DFT results

[WC] TiNbN2 in I41/amd: density of states within about 0.4 eV of the Fermi level = 0.470 states/eV per atom
[PBEsol] Ta2Mo3C5 in P-6m2, oxygen on the carbon site (OC) (site 3 of 3), x_O = 20%: density of states within about 0.4 eV of the Fermi level = 0.458 states/eV per atom
[PBE] Tl2PdCl4 in P4/mmm, cadmium on the thallium site (CdTl), substitution level 1/8: substitution energy = 1.02 eV
[SevenNet-0 (machine-learned potential)] TiZrCN in P4/mmm: elastic constant C44 = 101.3 GPa, Poisson's ratio (Hill average) = 0.274, longitudinal speed of sound in a polycrystal = 8.486 km/s, transverse speed of sound in a polycrystal = 4.735 km/s, elastic Debye temperature = 695.2 K; vs measured: TiZrCN (alloy, Fm-3m): Poisson's ratio 0.21 (sound velocity)
[MACE-MPA-0 (machine-learned potential)] Pb6S5Se in P2/m: formation energy = -0.55 eV per atom
[LDA] In2AlAs3 in P3m1, (11-20) surface, 8.5 Å film: ionization energy = 5.29 eV
[PBEsol] SrBaF4 in P4/mmm, neutral antisite barium on the strontium sublattice (BaSr), periodic cell with 24 atoms: mean outward shift of the defect site's first shell of neighbours = 0.089 Å, largest shift of a host atom = 0.089 Å
[r2SCAN] beta-Mn2V2O7, (010) slab, 4.3 Å thick film: largest spin moment on one atom = 3.908 μB
[PBE] In2GaAlP4 in P3m1, (11-20) surface, 6.1 Å film: mean distance to the nearest neighbour = 2.425 Å, distance between the film's outermost nuclei = 4.696 Å, shortest distance between two atoms = 2.317 Å
[HSEsol] Sb2Te3 in Pnma, 2D sheet, thickness 1 layer: calculated band gap = 1.22 eV; vs measured: bulk Sb2Te3 (tetradymite, R-3m): band gap 0.3 eV (298 K)
[PBE] B27 TiSi, (100) slab, 9.7 Å thick film: density of states within about 0.2 eV of the Fermi level = 0.540 states/eV per atom
[PBE] SrCaBr4 in R-3m, (11-20) slab, 7.8 Å thick film: calculated smallest direct gap = 3.451 eV
[PET-MAD-S 1.6 (machine-learned potential)] HfZrPtS6, neutral hafnium-site vacancy (VHf) in a sheet, 36-site supercell, all Δμ = 0 relative to the elemental phases: formation energy = 9.52 eV
[PBE] Co2Ni2Cu3Pd in Pmm2: magnetic moment = 0.57 μB per atom
[HSE06@PBE] BiSbSeTe2 in Pm: calculated smallest direct gap = 0.463 eV
[PBEsol] NbW6 in C2/m, (110) slab, 8.8 Å thick film (remark: doubtful: it includes the strain energy of another functional's geometry): surface energy = 3.91 J/m²
[PBE] Pb3SSeTe in P3m1: lattice constant a = 4.426 Å, lattice constant c = 10.86 Å
[r2SCAN] MgZnSe2 in R-3m, Li substituting for Zn, 1 in 7: lattice constant a = 3.816 Å, lattice constant c = 18.73 Å, mean distance from the doped site to its 6 nearest neighbours = 2.744 Å, change in volume per atom = 0.256 %
[LDA] In7AlAs6Sb2 in Pm, neutral arsenic-site vacancy (VAs) (site 6 of 6), 32-site supercell, all Δμ = 0 relative to the elemental phases (remark: doubtful: it includes the strain energy of another functional's geometry): formation energy = 2.48 eV
[PBE] B2 CsBr: mean electronic relative permittivity = 2.926, long-wavelength refractive index (mean over directions) = 1.711, birefringence (extraordinary less ordinary index) = 0.000; vs measured: electronic permittivity 2.78 (square of refractive index), refractive index 1.66 (mid-IR optics)
[PBE] Hf3TiN4 in Pm-3m, Zr substituting for Ti, 1 in 4: substitution energy = -0.11 eV
[GFN1-xTB (tight binding)] Co2IrNiSi4 in Pm: volume = 13.5 Å³ per atom
[r2SCAN] eskolaite (Cr2O3), phosphorus on the oxygen site (PO), substitution level 1/24: net spin moment of the cell = 1 μB, largest spin moment on one atom = 2.339 μB
[LDA] 9R-ZnS in R3m: volume = 18.7 Å³ per atom; vs measured: ZnS (16-layer polytype, P63mc): volume 19.78 Å³/atom (diffraction)